Computed values

## MnCu2Sn (space group #139)
MACE-MPA-0 (machine-learned potential) results
remark: not the ground state
compression modulus: 96 GPa

## Ba3MgFe2O9 (space group #164)
PET-OMat-S (machine-learned potential) results
cell volume per atom: 13.3 A^3/atom

## Cu2TiS2Te (space group Imm2)
MACE-MPA-0 (machine-learned potential) results
remark: without LO-TO splitting
highest phonon wavenumber at q = 0 (without LO–TO splitting): 365 cm-1

## Sc4Ni6SnGe3 (space group #6), under an applied pressure of 4.5 GPa
r2SCAN results
DOS within ~0.4 eV of EF: 0.616 states/eV per atom

## Cr3C2 (space group #63)
HSE06 results
calculated VBM–CBM gap: 0.00 eV
measured: Cr3C2 (Pnma): band gap = 0 eV (metallic, no gap)

## ZrTiO4 (space group #4), +1.12% shear deformation between [010] and [001]
r2SCAN results
calculated Eg^dir: 3.118 eV
measured: unstrained ZrTiO4 (alloy, Pbcn): band gap = 3.65 eV (diffuse reflectance at room temperature)

## MnSiN2 (space group P63/mmc)
rMS-RPBEl results
remark: not the ground state
cell volume per atom: 10.2 A^3/atom
measured: MnSiN2 (Pna21): volume = 10.83 Å³/atom (diffraction)

## Hg7O3Cl2 (space group #57), (001) plane strained biaxially by +2%, remaining dimensions unchanged
LDA results
remark: doubtful: it relaxed to a cell whose proportions differ from the given one's by over 8%
strain energy Es: 6.824 meV/atom
average in-plane normal stress (+ tensile, − compressive): 2.482 GPa